Simulation summary

According to r2SCAN, ScVO4 [P2/c] has a V/N of 10 A^3/atom. Experimentally, ScVO4 (I41/amd) has a volume of 11.79 Å³/atom (296 K, diffraction).